With PBE, we obtain for Mg4Cd2P2ICl5 (I4/mmm, tetragonal) a formation energy of -1.04 eV atom⁻¹.
Calculations on NbSe4 (P4/mcc, tetragonal) with PBE yield a calculated density of 5.843 g/cc, an average nearest-neighbor distance of 2.593 angstrom, a lattice parameter along the a axis of 5.988 angstrom, a lattice constant c of 6.480 angstrom and a mean Nb–neighbor distance (8 nearest neighbors) of 2.695 angstrom.
With r2SCAN, we obtain for zinc telluride a longitudinal wave speed cL in a polycrystal of 3.859 km/s, a transverse sound velocity vt of the polycrystalline aggregate of 2.121 km/s and a Debye temperature from elastic wave velocities of 230.3 K. Experimentally, it has a longitudinal speed of sound of 3.8 km/s (298 K) and a Debye temperature of 225 K (from low-temperature elastic constants, on a single crystal).
Calculations on PdNi2 (I4/mmm, tetragonal) with MACE-MPA-0 (machine-learned potential) yield a compression modulus of 188 GPa.
With PBE, we obtain for the (001) facet of bcc indium (5.7 Å film) an average nearest-neighbor distance of 3.271 angstrom, a slab thickness between the outermost nuclei of 3.740 angstrom and a shortest interatomic distance d_min of 3.271 angstrom.
With PBE, we obtain for neutral Li_i in ordered Ge0.625Si0.375 (P3m1, trigonal) (32-atom cell) a maximum atomic displacement in the host lattice of 0.047 angstrom.
Calculations on Ge2PbC3 (P3m1, trigonal) with r2SCAN yield a lattice parameter along the a axis of 3.395 angstrom and a lattice constant c of 8.668 angstrom.
With PBE, we obtain for ScRu2 (P63/mmc) a mean density of states in a window of roughly ±0.4 eV centred on EF of 1.036 states/eV per atom.